First-principles data

crystal & symmetry & system & experimental value & theory & remark & result \\
\hline
beryllia & No. 87 & +3% biaxial strain in the (001) plane & unstrained BeO (wurtzite, P63mc): density 3.01 g/cm³ (X-ray density) & DFT-r2SCAN & - & lattice constant a 6.998 Å; lattice constant c 2.730 Å; density 2.485 g/cm³; mean distance to the nearest neighbour 1.618 Å; shortest distance from O to its first shell of neighbours 1.618 Å; longest distance from O to its first shell of neighbours 1.731 Å \\
Sc$_{7}$YSr$_{4}$O$_{16}$ & No. 6 & at 2 GPa & - & r2SCAN+D3(BJ)-ATM & - & theoretical smallest direct gap 4.040 eV \\
Al$_{2}$Sc$_{6}$O & No. 225 & - & - & rSCAN & - & density of states within about 0.2 eV of the Fermi level 1.008 states/eV per atom \\
CrZr$_{2}$N & No. 166 & - & - & PET-OMat-S (machine-learned potential) & without LO-TO splitting & highest zone-center phonon 465 cm-1 \\
Ti3Mo3Si4 & Amm2 & - & - & DFT-PBEsol & - & density of states within about 0.2 eV of the Fermi level 0.730 states/eV per atom; shear modulus (Hill average) 117.9 GPa; Young's modulus (Hill average) 295.1 GPa; Poisson's ratio (Hill average) 0.251; longitudinal speed of sound in a polycrystal 7.512 km/s; transverse speed of sound in a polycrystal 4.329 km/s \\
Cs$_{3}$F$_{2}$Br & No. 164 & -4.5% biaxial strain in the (10-10) plane & - & DFT-PBEsol & - & static dielectric constant 9 \\
InAl3Sb4 & P-43m & at 3 GPa & - & DFT-r2SCAN & - & lattice constant a 6.167 Å; density 4.834 g/cm³; mean distance to the nearest neighbour 2.657 Å; shortest distance from In to its first shell of neighbours 2.760 Å; longest distance from In to its first shell of neighbours 2.760 Å; change in volume -4.948 % \\
InSnRbBr$_{4}$Cl$_{2}$ & No. 5 & - & - & DFT-r2SCAN & - & shortest distance from Rb to its first shell of neighbours 3.277 Å; longest distance from Rb to its first shell of neighbours 3.503 Å \\
Sr3STe2 & P-3m1 & - & - & DFT-r2SCAN & - & formation energy -2.1 eV/atom \\
PdTiZr & No. 129 & +1.6% biaxial strain in the (001) plane & - & DFT-HSE06 & - & volume 18 Å³/atom \\
NaRa2O6Cl & Fm-3m & - & - & r2SCAN+D3(BJ) & - & static dielectric constant 12 \\
Be$_{2}$SrP$_{2}$ & No. 139 & - & - & SCAN & - & theoretical band gap 1.0 eV \\
AlIn$_{2}$As$_{2}$Sb & No. 119 & at 4.5 GPa & - & DFT-r2SCAN & - & lattice constant a 4.231 Å; lattice constant c 17.84 Å; density 5.493 g/cm³; mean distance to the nearest neighbour 2.546 Å; shortest distance from As to its first shell of neighbours 2.452 Å; longest distance from As to its first shell of neighbours 2.599 Å \\
CaSrS$_{4}$ & No. 13 & - & - & DFT-r2SCAN & - & volume 25 Å³/atom \\
1T-niobium ditelluride & - & -1.5% uniaxial strain along [1-100] & unstrained NbTe2 (C2/m): volume 26.20 Å³/atom (diffraction) & rVV10 & - & volume 28 Å³/atom \\
La2PdSn3 & Cm & - & - & DFT-HSE06 & - & theoretical band gap 0.0 eV \\